Simulation summary

DFT (LDA) run on NiCN₂ (space group Cmcm, no. 63) finished: maximum local spin moment = 0.976 Bohr magnetons
DFT-r2SCAN run on SrCoAsO₆ (space group P312, no. 149), (112̄0)-oriented surface, d_slab = 9.7 Å finished: maximum local spin moment = 1.239 Bohr magnetons
DFT-r2SCAN run on Rb₂MnHgCl₆ (rubidium manganese mercury chloride) (space group Fm3̄m, no. 225), (100)-oriented surface, d_slab = 10.8 Å (remark: not the ground state) finished: maximum local spin moment = 4.494 Bohr magnetons
AM05 run on monoclinic Ba₂CoSi₂O₇ finished: maximum local spin moment = 2.574 Bohr magnetons
DFT-r2SCAN run on CsTiTe₂ (cesium titanium telluride) (space group C2/c, no. 15), (001)-oriented surface, d_slab = 8.8 Å finished: maximum local spin moment = 0.987 Bohr magnetons
PBEsol+SOC run on CoGa2S4 (space group I-4) finished: maximum local spin moment = 2.203 Bohr magnetons, highest atom-resolved orbital moment mL in absolute value = 0.153 Bohr magnetons
DFT-PBEsol run on Sr₄RuFe₃O₁₂ (strontium ruthenium iron oxide) (space group P4/mmm, no. 123) finished: maximum local spin moment = 3.089 Bohr magnetons
HSE12s run on LaFeO₃ (lanthanum iron oxide) (space group Imma, no. 74) finished: maximum local spin moment = 4.294 Bohr magnetons; vs measured: LaFeO3 (Pnma): ordered moment 4.6 μB (for Fe)
DFT-r2SCAN run on AgTl₂VCl₆ (silver thallium vanadium chloride), (101̄0)-oriented slab, ca. 12 Å thick, in the ordered crystal's own setting, outermost Cl sites occupied by I finished: maximum local spin moment = 1.834 Bohr magnetons
DFT-r2SCAN run on HCuOF (space group P2₁/c, no. 14) finished: maximum local spin moment = 0.719 Bohr magnetons
HISS run on MgMnBi2S4Br2 (space group C2/m), (010) surface, 7.8 Å film (remark: not the ground state) finished: maximum local spin moment = 4.586 Bohr magnetons
SCAN run on Ca₂MnBr₆ (calcium manganese bromide) (space group C2/m, no. 12) finished: maximum local spin moment = 4.529 Bohr magnetons
DFT-HSE06 run on Ca₂Cu₂CoO₂S₂ (space group I4/mmm, no. 139) (remark: doubtful) finished: maximum local spin moment = 2.672 Bohr magnetons
DFT-r2SCAN run on MgY₂CoO₆ (magnesium yttrium cobalt oxide) (space group R3̄, no. 148), (112̄0)-oriented surface, d_slab = 8.1 Å finished: maximum local spin moment = 2.128 Bohr magnetons
DFT-r2SCAN run on rhombohedral BiFeO₃ (space group R3c, no. 161) finished: maximum local spin moment = 3.881 Bohr magnetons; vs measured: ordered moment 3.8 μB (for Fe, approximate)
DD-RSH-CAM run on NaYPO₄F (space group C2/m, no. 12), Hf at the Y position, sublattice concentration 1/4 (remark: doubtful: differences from other cells or methods may come from unequal k-meshes, smearings or other settings) finished: maximum local spin moment = 0.523 Bohr magnetons
DFT (LDA) run on Ni₅SiSe₂, neutral antisite Ni on the Se sublattice in a sheet, 32-atom simulation cell finished: maximum local spin moment = 0.000 Bohr magnetons
DFT-HSE06 run on DyVO₄ (dysprosium vanadium oxide) (space group I4₁/a, no. 88), (001)-oriented surface, d_slab = 5.6 Å finished: maximum local spin moment = 4.908 Bohr magnetons
r²SCAN0 run on Sr₅Ca intermetallic (space group Pmmn, no. 59), Ti at the Ca position, sublattice concentration 1/4 finished: maximum local spin moment = 1.958 Bohr magnetons
DFT (LDA) run on Ga7AlAsSb7 (space group R3m), neutral Sb-on-Ga antisite (site 6 of 7), 48-atom cell finished: maximum local spin moment = 0.000 Bohr magnetons
BEEF-vdW run on triclinic CuWO₄ (space group P1̄, no. 2) (remark: not the ground state) finished: maximum local spin moment = 0.618 Bohr magnetons; vs measured: ordered moment 0.67 μB (triclinic cuproscheelite, for Cu)
HSEsol run on CeCuOTe (space group P4/nmm, no. 129) finished: maximum local spin moment = 0.915 Bohr magnetons
DFT-HSE06 run on Chevrel-phase EuMo₆Se₈ finished: maximum local spin moment = 6.902 Bohr magnetons
ωB97X run on GdGa₃O₆ (gadolinium gallium oxide) (space group C2/m, no. 12) finished: maximum local spin moment = 6.828 Bohr magnetons